C4H18B12 (C2/c): theory against experiment

Volume: calculated: r²SCAN+rVV10 8.4 Å³/atom | measured: 9.13 Å³/atom (296 K, diffraction)